Computed values

* hexagonal AuAg2Sn [P-6m2]: AM05 (remark: doubtful) density of states within about 0.2 eV of the Fermi level 0.301 states/eV per atom, mean Fermi velocity 10.16 10⁵ m/s
* orthorhombic ScGa2YN4 [Cmmm]: r2SCAN density of states within about 0.2 eV of the Fermi level 0.071 states/eV per atom
* cubic YC6 [Pm-3m], same cell size and shape as YB6: PBE density of states within about 0.2 eV of the Fermi level 0.316 states/eV per atom
* fcc metallic rhodium: PBEsol density of states within about 0.2 eV of the Fermi level 1.266 states/eV per atom, mean Fermi velocity 6.215 10⁵ m/s, shear modulus (Hill average) 174.9 GPa, Young's modulus (Hill average) 438.5 GPa, elastic constant C11 471.7 GPa, elastic constant C12 208.4 GPa [lab value: shear modulus = 153 GPa, Young's modulus = 380 GPa (fcc), C11 = 412.6 GPa (single crystal, 300 K), C12 = 194 GPa (fcc, 300 K)]
* A15 Nb3Sb, pressure: 3 GPa: revPBE (remark: doubtful) density of states within about 0.2 eV of the Fermi level 0.465 states/eV per atom
* AlB2-type lutetium diboride: PBE density of states within about 0.2 eV of the Fermi level 0.287 states/eV per atom, mean Fermi velocity 6.862 10⁵ m/s
* fcc metallic lead: AM05 density of states within about 0.2 eV of the Fermi level 0.493 states/eV per atom, mean Fermi velocity 14.35 10⁵ m/s
* inverse perovskite Sc3InN: r2SCAN density of states within about 0.2 eV of the Fermi level 0.476 states/eV per atom, Drude plasma energy (mean over directions) 2.967 eV, resistivity times mean free path, ρλ (mean over directions) 19.89 10⁻¹⁶ Ω m²
* rock-salt zinc(II) selenide: rSCAN (remark: doubtful) density of states within about 0.2 eV of the Fermi level 0.184 states/eV per atom
* B2 cobalt monoaluminide: AM05 density of states within about 0.2 eV of the Fermi level 0.404 states/eV per atom, mean Fermi velocity 2.961 10⁵ m/s
* cubic LiIn [Pm-3m], same cell size and shape as LiAg: PBE+D3(BJ) density of states within about 0.2 eV of the Fermi level 0.214 states/eV per atom, mean Fermi velocity 13.35 10⁵ m/s, Drude plasma energy (mean over directions) 8.379 eV, resistivity times mean free path, ρλ (mean over directions) 9.759 10⁻¹⁶ Ω m²
* tetragonal Al3Ag [P4/mmm]: PBE density of states within about 0.2 eV of the Fermi level 0.345 states/eV per atom
* NbCo2Cu [P4/mmm]: PBEsol density of states within about 0.2 eV of the Fermi level 0.657 states/eV per atom, mean Fermi velocity 1.712 10⁵ m/s, shear modulus (Hill average) 65.89 GPa, Young's modulus (Hill average) 179.8 GPa, elastic constant C11 277.0 GPa, elastic constant C12 246.8 GPa
* Hf2Li [I4/mmm]: PBEsol density of states within about 0.2 eV of the Fermi level 0.556 states/eV per atom, mean Fermi velocity 4.179 10⁵ m/s, shear modulus (Hill average) 30.90 GPa, Young's modulus (Hill average) 76.30 GPa, elastic constant C11 149.9 GPa, elastic constant C12 19.59 GPa
* tetragonal RuTaAl2 [I4/mmm], same cell size and shape as TiTaAl2: PBE density of states within about 0.2 eV of the Fermi level 1.012 states/eV per atom, mean Fermi velocity 3.880 10⁵ m/s
* hexagonal AuGaO2 [P63/mmc]: LDA density of states within about 0.2 eV of the Fermi level 0.060 states/eV per atom
* hexagonal Ti2Ga [P63/mmc]: PBE density of states within about 0.2 eV of the Fermi level 1.167 states/eV per atom
* B2 AuZn, pressure: 10 GPa: r2SCAN density of states within about 0.2 eV of the Fermi level 0.220 states/eV per atom, mean Fermi velocity 15.40 10⁵ m/s, Drude plasma energy (mean over directions) 9.878 eV, resistivity times mean free path, ρλ (mean over directions) 8.008 10⁻¹⁶ Ω m²
* hcp lutecium, (0001)-plane biaxial strain: +3%: revPBE density of states within about 0.2 eV of the Fermi level 1.613 states/eV per atom, mean Fermi velocity 3.168 10⁵ m/s
* cubic WGe2Ru [Fm-3m]: PBE density of states within about 0.2 eV of the Fermi level 1.186 states/eV per atom, mean Fermi velocity 3.386 10⁵ m/s, shear modulus (Hill average) 39.16 GPa, Young's modulus (Hill average) 110.4 GPa, elastic constant C11 297.2 GPa, elastic constant C12 155.6 GPa
* hexagonal ZrMoN2 [P-6m2]: LDA density of states within about 0.2 eV of the Fermi level 0.538 states/eV per atom, mean Fermi velocity 2.636 10⁵ m/s
* RuRh [P-3m1]: PBE density of states within about 0.2 eV of the Fermi level 1.000 states/eV per atom, mean Fermi velocity 4.626 10⁵ m/s, Drude plasma energy (mean over directions) 7.535 eV, Drude plasma energy (in the basal plane) 7.994 eV, Drude plasma energy (along c) 6.520 eV, resistivity times mean free path, ρλ (mean over directions) 4.924 10⁻¹⁶ Ω m²
* tetragonal InCu [P4/nmm], same cell size and shape as TiCu: PBEsol density of states within about 0.2 eV of the Fermi level 0.288 states/eV per atom, mean Fermi velocity 9.831 10⁵ m/s, Drude plasma energy (mean over directions) 8.149 eV, Drude plasma energy (in the basal plane) 8.715 eV, Drude plasma energy (along c) 6.880 eV, resistivity times mean free path, ρλ (mean over directions) 8.715 10⁻¹⁶ Ω m²
* phi-AgIn2 [I4/mcm], +0.5% biaxial strain in the (001) plane: PBEsol density of states within about 0.2 eV of the Fermi level 0.402 states/eV per atom, Drude plasma energy (mean over directions) 8.111 eV, Drude plasma energy (in the basal plane) 8.197 eV, Drude plasma energy (along c) 7.936 eV, resistivity times mean free path, ρλ (mean over directions) 9.459 10⁻¹⁶ Ω m², resistivity times mean free path, ρλ (in the basal plane) 9.421 10⁻¹⁶ Ω m²